We ran rev-vdW-DF2 on tetragonal zinc bromide ZnBr2 (I41/acd) and found that its average volume per atom is 29.0 Å³ per atom. When ZnBr2 (I41/acd) is measured, the volume is 29.42 Å³/atom (diffraction).